Crystal, Symmetry, Case, Method, Calculated widest gap near the Fermi level [eV], Calculated gap between filled and empty levels [eV], lab value
NaBa3NbO6, R-3c, -, WC, 3.139, 3.139, -
Ag2SnSiTe4, Fmm2, "neutral point defect Ag_i, 32-atom cell", SCAN+rVV10, 0.598, 0.000, -
aluminum sulfide (Al2S3), R-3, -, HISS, 3.720, 3.720, "Al2S3 (α, P61): band gap 4.1 eV (300 K)"
MgZn2O3, Pm, "point defect Hg_Zn (site 4 of 4), 1 in 16", HSE, 2.717, 2.717, "MgZn2O3 (alloy, P63mc): band gap 3.99 eV (film, optical transmission)"